DFT results

Q: What does HSE06 give for Pb8Ti7SiO24 [#221]?
A: The atomic volume is 11.8 Å3/atom.

Q: What does r2SCAN give for MoRu3P2 [Pmc21]?
A: The atomic volume is 13.3 Å3/atom.

Task: estimate the r2SCAN result for β-MoSi2.
Answer: atomic volume 13.3 Å3/atom
As measured, MoSi2 (I4/mmm) has a volume of 13.42 Å³/atom (diffraction).

Q: What does r2SCAN give for Co4Al20O [#111] (spin-paired calculation)?
A: The atomic volume is 15.1 Å3/atom.

Q: What does r2SCAN give for KPt4Ga4 [#97]?
A: The atomic volume is 19.9 Å3/atom.

Q: What does r2SCAN give for Sc3Os2Tl [P4/mmm]?
A: The atomic volume is 18.6 Å3/atom.

Q: What does r²SCAN+rVV10 give for Y3MgZn4 [R-3m]?
A: The atomic volume is 21.1 Å3/atom.

Q: What does r2SCAN give for Ti3SnO8 [#65]?
A: The atomic volume is 10.8 Å3/atom.